[MACE-MPA-0 (machine-learned potential)] body-centered cubic K: mean atomic volume = 74.8 Å³/atom [observed: volume = 72.23 Å³/atom (78 K, diffraction)]
[DFT-PBE] In2GaAlO6 [R3]: mean atomic volume = 11.1 Å³/atom
[Stillinger-Weber (force field)] trigonal Zn2SSe [P3m1]: mean atomic volume = 21.4 Å³/atom
[DFT-PBEsol] In2GaAlSb3As [Cm]: mean atomic volume = 30.0 Å³/atom
[DFT-PBEsol] α-V2O5: mean atomic volume = 12.5 Å³/atom [observed: volume = 12.80 Å³/atom (292 K, diffraction)]
[DFT-PBE] zinc-blende CdS [F-43m]: mean atomic volume = 26.1 Å³/atom [observed: volume = 24.81 Å³/atom (diffraction)]
[PET-MAD-S 1.6 (machine-learned potential)] orthorhombic Cd2Zn3Se4Te [Imm2]: mean atomic volume = 26.2 Å³/atom
[rev-vdW-DF2] rhombohedral K4ZnP2 [R-3m]: mean atomic volume = 34.2 Å³/atom [observed: volume = 34.53 Å³/atom (diffraction)]
[Vashishta (force field)] orthorhombic SiO2 [C2221]: mean atomic volume = 14.4 Å³/atom [observed: volume = 15.08 Å³/atom (diffraction)]
[DFT-PBE] monoclinic YSc4AlIn2N8 [Pm]: mean atomic volume = 12.0 Å³/atom
[DFT-r2SCAN] VW2Si6 [C2/m]: mean atomic volume = 13.1 Å³/atom
[SevenNet-l3i5 (machine-learned potential)] rhombohedral LiAgTaNbO6 [R3]: mean atomic volume = 12.1 Å³/atom
[PET-OMAD-S (machine-learned potential)] rhombohedral K2Ba3Sr2Ca [R3m]: mean atomic volume = 57.2 Å³/atom
[WC] monoclinic Pd3AgCu2Sn2 [Pm]: mean atomic volume = 15.7 Å³/atom
[DFT-PBE] monoclinic PtPd2NiSi4 [Pm]: mean atomic volume = 14.6 Å³/atom
[PET-OMAD-S+D3(BJ) (machine-learned potential)] Cu2ZnSnS4 [I-4]: mean atomic volume = 18.8 Å³/atom [observed: volume = 20.02 Å³/atom (293 K, diffraction)]
[MEAM (force field)] trigonal CSi3 [P3m1]: mean atomic volume = 15.1 Å³/atom
[MACE-MPA-0+D3(BJ) (machine-learned potential)] In3Sb3SeTe4S4 [Cm]: mean atomic volume = 27.1 Å³/atom
[revPBE] hexagonal TiO2 [P6222]: mean atomic volume = 20.5 Å³/atom [observed: TiO2 (P42/mnm): volume = 10.38 Å³/atom (diffraction)]
[PET-MAD-S 1.6 (machine-learned potential)] monoclinic NbAs2 [C2/m]: mean atomic volume = 18.4 Å³/atom [observed: volume = 18.01 Å³/atom (295 K, diffraction)]
[DFT-PBEsol] Pb4Hf2ZrSnO12 [Amm2]: mean atomic volume = 14.1 Å³/atom
[PET-OMAD-S (machine-learned potential)] hexagonal TiSiC2 [P63mc]: mean atomic volume = 11.6 Å³/atom
[DFT-PBE] rhombohedral AlInGa2O6 [R3]: mean atomic volume = 10.5 Å³/atom
[PBE+D3(BJ)] 6H-CdI2 [P-3m1]: mean atomic volume = 35.5 Å³/atom [observed: CdI2 (P3m1): volume = 35.47 Å³/atom (diffraction)]